Simulation summary

Calculations on MnMg3O4 (Pm-3m, cubic) with DFT-r2SCAN yield a frequency of the highest optical mode at Γ in the computed cell of 602.0 cm^-1 and a max. atomic spin moment m_s of 4.255 μ_B. Calculations on Na2PdPtP2S8 (Fmmm) with DFT-r2SCAN yield a static ε_r of 7.8. Calculations on Zn4As2IBr (I-4, tetragonal) (-1.6% (100) biaxial strain) with DFT-PBEsol (remark: without LO-TO splitting) yield a highest phonon wavenumber at q = 0 (without LO–TO splitting) of 296 cm^-1. Calculations on FrAu3S2 (P-3m1) with DFT-PBEsol yield an E_f of -0.43 eV per atom. With HSE06+D3(BJ), we obtain for Sb2O2Se (P21/m) a V/N of 21.0 Å^3/atom. Calculations on CdMgSSe (Pmc2_1, orthorhombic) with DFT-PBEsol yield an E_f of -0.96 eV per atom. With DFT (LDA), we obtain for GaBP2 (R3m, rhombohedral) (+3% (0001) biaxial strain) a V/N of 16.3 Å^3/atom. Calculations on Ga2RhV5 (P-4m2, tetragonal) with DFT-PBEsol yield a density of states N(E) averaged over approximately E_F ± 0.2 eV of 0.664 states/eV per atom. Calculations on Cd2SrO3 (Immm, orthorhombic) with MACE-MPA-0 (machine-learned potential) yield a Voigt–Reuss–Hill shear modulus of 35.39 GPa, an E_Hill of 93.57 GPa, a Hill-averaged Poisson ratio of 0.322, a longitudinal sound velocity v_l (polycrystalline) of 4.572 km/s, a transverse wave speed c_T in a polycrystalline solid of 2.343 km/s and a Debye temperature from elastic wave velocities of 313.6 K. With DFT-HSE06, we obtain for body-centered tetragonal In (-1.5% (100) biaxial strain) a density of states N(E) averaged over approximately E_F ± 0.2 eV of 0.371 states/eV per atom and a mean Fermi velocity ⟨v_F⟩ of 17.73 10⁵ m/s. Calculations on CsLiTiF6 (P312) with SevenNet-0 (machine-learned potential) yield a bulk modulus B_0 of 24 GPa. Calculations on Nb2N (P4_2/mnm, tetragonal) with DFT-r2SCAN yield a density of states N(E) averaged over approximately E_F ± 0.2 eV of 0.671 states/eV per atom, an orientationally averaged unscreened plasma frequency of 4.780 eV, an ab-plane unscreened plasma frequency of 4.866 eV, a bare c-axis plasma frequency ω_p,c of 4.602 eV, a ⟨ρλ⟩ (orientational average) of 9.452 10⁻¹⁶ Ω m² and an in-plane ρλ product of 9.559 10⁻¹⁶ Ω m². Calculations on Co2NiSn2 (R3m) with r2SCAN+rVV10 (remark: doubtful: it includes the strain energy of another functional's geometry) yield an E_f of 0.29 eV per atom. Calculations on CuCsC2 (P4_2/mmc, tetragonal) (+1.5% uniaxial strain parallel to [110]) with DFT-r2SCAN yield a wavenumber of the lowest-lying optical phonon at the Brillouin zone centre (negative if imaginary) of 28.66 cm^-1, a mean electronic dielectric constant ε_∞ of 3.524 and a n_avg (long-wavelength limit, mean over directions) of 1.877. Calculations on GaHf4Si (I422, tetragonal) with DFT-HSE06 yield a density of states N(E) averaged over approximately E_F ± 0.2 eV of 0.433 states/eV per atom, a Voigt–Reuss–Hill shear modulus of 97.10 GPa, an E_Hill of 235.2 GPa, a stiffness matrix element C11 of 247.0 GPa, a stiffness matrix element C12 of 82.45 GPa and a stiffness matrix element C13 of 72.62 GPa. Calculations on SnCo2MnSc2 (P-3m1, trigonal) with DFT-r2SCAN yield a V/N of 16.1 Å^3/atom. With DFT-PBEsol, we obtain for Ta2TiV2N5 (P3m1) a V/N of 9.6 Å^3/atom. With DFT-PBEsol, we obtain for Ca2AuPd (P4/mmm) a bulk modulus B_0 of 60 GPa. Calculations on SrSi2 (P6_3/mmc, hexagonal) with RPA@r2SCAN yield an E_f of -0.33 eV per atom. In experiments on SrSi2 (I41/amd), the formation enthalpy is -120.9 kJ/mol (298 K, Knudsen effusion mass spectrometry and weight loss). With SevenNet-0 (machine-learned potential), we obtain for Sc2RuCo (P4/mmm) a Voigt–Reuss–Hill shear modulus of 32.31 GPa, an E_Hill of 90.48 GPa, a stiffness matrix element C11 of 207.7 GPa, a stiffness matrix element C12 of 122.9 GPa, a stiffness matrix element C13 of 124.5 GPa and a stiffness matrix element C33 of 198.8 GPa. Calculations on Ru2NiAl3 (P-3m1) (at 2.5 GPa) with PET-OMat-S (machine-learned potential) (remark: without LO-TO splitting) yield a highest phonon wavenumber at q = 0 (without LO–TO splitting) of 355 cm^-1. Calculations on Li5NaH4At2 (C222, orthorhombic) with DFT-r2SCAN (remark: doubtful) yield an electron band mass of 0.36 m₀. Calculations on chalcopyrite GaCuS2 (-1.5% (001) biaxial strain) with MS-PBEl yield an E(ε) − E(0) of 2.422 meV atom⁻¹ and a mean in-plane stress (negative in compression) of -1.124 GPa. Calculations on Pb4MgTe2S2Se (C2/m, monoclinic) with DFT-PBEsol (remark: doubtful: the cell and its end members may not have kept one structure) yield a mixing enthalpy with respect to C2/m MgPb4S4Se and C2/m MgPb4Te4Se of 29.72 meV atom⁻¹.